crystal & symmetry & case & theory & remark & result & experimental value \\
\hline
GaSSe & Pmna, no. 53 & - & HSE & - & computed band gap 2.23 eV & - \\
eta-Ti3N2 & R-3m & - & LDA & - & volume 10.7 Å³/atom & - \\
AcAlLi2STe3 & Cm, no. 8 & - & GGA-PBEsol & - & bulk modulus 36 GPa & - \\
Ge2Ni3Pt3Si & P-62m, no. 189 & - & HISS+SOC & - & computed band gap 0.00 eV & - \\
HKSn & Ama2, no. 40 & under biaxial strain of -1% in the (001) plane & LDA & - & energy relative to the unstrained cell 0.680 meV/atom; mean in-plane stress, positive in tension -0.439 GPa & - \\
ordered Al0.5Ga0.5Te & P4/mmm, no. 123 & - & GGA-PBEsol & - & computed band gap 0.00 eV & - \\
InMgRu & Pmmm, no. 47 & - & SCAN & - & formation energy -0.13 eV/atom & - \\
Ga2SiSnSr3 & Imm2, no. 44 & [001]–[100] shear strain: +1.5% & PET-OMAD-S (machine-learned potential) & - & lowest optical phonon at the zone centre (negative if imaginary) 46.58 cm⁻¹ & - \\
Al3RhS6 & R-3, no. 148 & under uniaxial strain of +0.8% in the [0001] direction & GGA-PBEsol & doubtful & mean electronic relative permittivity 11.39; long-wavelength refractive index (mean over directions) 3.376 & - \\
AlCuSTe & I212121, no. 24 & - & r²SCAN & - & volume 22.6 Å³/atom & - \\
Cu2MgS4Si & I-42m, no. 121 & - & LDA & - & volume 17.7 Å³/atom & Cu2MgS4Si (Pmn21): volume = 18.83 Å³/atom (293 K, diffraction) \\
AgAuCaLa & F-43m, no. 216 & - & PET-OMat-S (machine-learned potential) & without LO-TO splitting & highest zone-center phonon 164 cm-1 & - \\